First-principles data

the orthorhombic Cu2SnSSe2 (110) surface [Cmc21] (17.6 Å film) was studied in PET-OMat-S (machine-learned potential), where its surface energy equals 0.29 J/m².

Within PBEsol, a neutral Br interstitial in Tl2InBiBr6 [R3] (30-atom cell) is found to have a largest shift of a host atom of 2.863 Å.

the cubic MgYNiCu (110) surface [F-43m] (11.4 Å film) was studied in HISS+SOC, where its work function equals 3.16 eV.

Within HSE06, the (001) surface of LiO [Pnma] (12.3 Å film) is found to have a calculated smallest direct gap of 4.041 eV. As measured, bulk LiO (P63/mmc) has an optical gap of 3.0 eV (powder, 295 K, UV/Vis diffuse reflectance).

Within Hartree-Fock, monoclinic TlCuTiSe3 [P21/m] is found to have a median energy of the optical transitions of 10.11 eV.

Within PBEsol, PdNi3 [P4/mmm] (remark: without LO-TO splitting) is found to have a highest zone-center phonon frequency of 281 cm⁻¹.

rhombohedral Cd5HgSbSe5 [R3] (middle pair) was studied in PET-OMat-S (machine-learned potential), where its interaction energy of the pair (negative for attraction) equals -0.157 eV.

Within PBEsol+SOC, a neutral vacancy on the fluorine sublattice (VF) in trigonal KNaTiF6 [P312] (27-atom cell) is found to have a net spin moment of the cell of 0.993 μB, a largest spin moment on one atom of 0.603 μB and a largest orbital moment on one atom, in size of 0.035 μB.

Within SG4, the (11-20) surface of Nb4NiInC2 [P-6m2] (6.2 Å film) is found to have a density of states within about 0.2 eV of the Fermi level of 0.666 states/eV per atom.

Within PBEsol, a (101) film of Ca2LaAu2 (about 8 Å thick (on the ordered crystal's own axes), with Ba for the outermost Ca) is found to have a mean distance to the nearest neighbour of 2.949 Å, a height between the outermost atoms of 7.433 Å and a distance from a replaced site to the nearest atom of the rest of the film of 3.269 Å.

The (100) surface of TiV2N [P4/nmm] (7.5 Å film) was studied in PET-MAD-S 1.6 (machine-learned potential), where its surface energy equals 2.98 J/m².

Cu8Ni4In3Sn [I4mm] was studied in PET-OMat-S (machine-learned potential), where its volume equals 13.8 Å³ per atom.

Cadmium replacing germanium (CdGe) in cubic Cr3Ge [Pm-3n] (1 in 8) was studied in r²SCAN+SOC, where its substitution energy equals 3.01 eV.

the monoclinic Fe4ZnGa (010) surface [C2/m] (4.0 Å film) was studied in r2SCAN, where its density of states within about 0.2 eV of the Fermi level equals 0.586 states/eV per atom, its spin polarisation near the Fermi level equals -42.92 % and its largest spin moment on one atom equals 2.936 μB.

Within HSE06, magnesium replacing bismuth (MgBi) in rhombohedral Ba2BiTaO6 [R-3] (1 in 4) (remark: doubtful: it includes the strain energy of another functional's geometry) is found to have a substitution energy of -2.56 eV.

Within PBEsol, hexagonal TaRuGe [P-6m2] (remark: without LO-TO splitting) is found to have a highest zone-center phonon frequency of 278 cm⁻¹.

Within r2SCAN, orthorhombic Ti2NbRh2Cu2Al [Pmm2] is found to have a lattice constant a of 4.224 Å, a lattice constant b of 4.359 Å, a lattice constant c of 6.347 Å, a density of 7.794 g/cm³, a mean distance to the nearest neighbour of 2.531 Å and a mean distance from Ti to its 4 nearest neighbours of 2.613 Å.

orthorhombic Ca2LaRh [Cmcm] was studied in PBEsol, where its density of states within about 0.4 eV of the Fermi level equals 0.761 states/eV per atom.

A neutral Cu vacancy in TiCo4Cu [F-43m] (24-atom cell) was studied in r2SCAN (remark: doubtful), where its density of states within about 0.4 eV of the Fermi level equals 0.885 states/eV per atom, its spin polarisation near the Fermi level equals -55.18 %, its net spin moment of the cell equals 22.05 μB and its largest spin moment on one atom equals 1.780 μB.

Lead replacing indium (PbIn) in orthorhombic InAl2As3 [Pmn21] (1 in 4) was studied in LDA (remark: doubtful: it includes the strain energy of another functional's geometry), where its substitution energy equals 1.30 eV.

Within HSE06, a slab cut parallel to the (10-10) plane of Ca3RhIn3Ge2 (about 13 Å thick (on the ordered crystal's own axes), with Ba for the outermost Ca) is found to have a calculated band gap of 0.00 eV.

Within PBEsol, Cr4Fe5 [I4/mmm] is found to have a calculated band gap of 0.00 eV.

Within PBEsol, the rhombohedral KRhF6 (11-20) surface [R-3m] (3.8 Å film) is found to have a net magnetic moment of 0.25 μB per atom.

Antimony replacing selenium (SbSe) (site 1 of 3) in hexagonal La3AgSiSe7 [P63] (1 in 28) was studied in CAM-B3LYP, where its calculated gap between filled and empty levels equals 3.455 eV, its net spin moment of the cell equals 1 μB and its largest spin moment on one atom equals 0.470 μB.

Within PBEsol, MnIr3 [Pm-3m] is found to have a calculated band gap of 0.00 eV.

the monoclinic Ti4TaAl5 (110) surface [P2/m] (10.3 Å film) was studied in PBEsol, where its density of states within about 0.2 eV of the Fermi level equals 0.948 states/eV per atom.

Within r2SCAN, neutral interstitial indium (In_i) in hexagonal Y6RhIn2 [P-62m] (27-atom cell, from the pure elements) is found to have a formation energy of -0.01 eV.

Lead replacing silver (PbAg) in trigonal silver aluminum sulfide (AgAlS2) [P3m1] (1 in 9) was studied in r2SCAN, where its lattice constant a equals 3.526 Å, its lattice constant c equals 6.995 Å, its mean distance from the doped site to its 4 nearest neighbours equals 2.940 Å and its change in volume per atom equals 2.640 %.

the tetragonal PtPb2 (100) surface [I4/mcm] (7.0 Å film) was studied in AM05 (remark: doubtful), where its density of states within about 0.2 eV of the Fermi level equals 0.443 states/eV per atom.

A neutral vacancy on the germanium sublattice (VGe) in hexagonal La2Ni2GeSi [P-6m2] (24-atom cell, from the pure elements) was studied in PET-OMat-S (machine-learned potential), where its formation energy equals 2.44 eV.

A neutral vacancy on the nickel sublattice (VNi) in layered perovskite Rb2NiF4 (28-atom cell, from the pure elements) was studied in AM05 (remark: doubtful: it includes the strain energy of another functional's geometry), where its formation energy equals 1.66 eV.

Within HSE06, the cubic TaMo3 (110) surface [Fm-3m] (6.7 Å film) (remark: doubtful: it includes the strain energy of another functional's geometry) is found to have a surface energy of 3.35 J/m².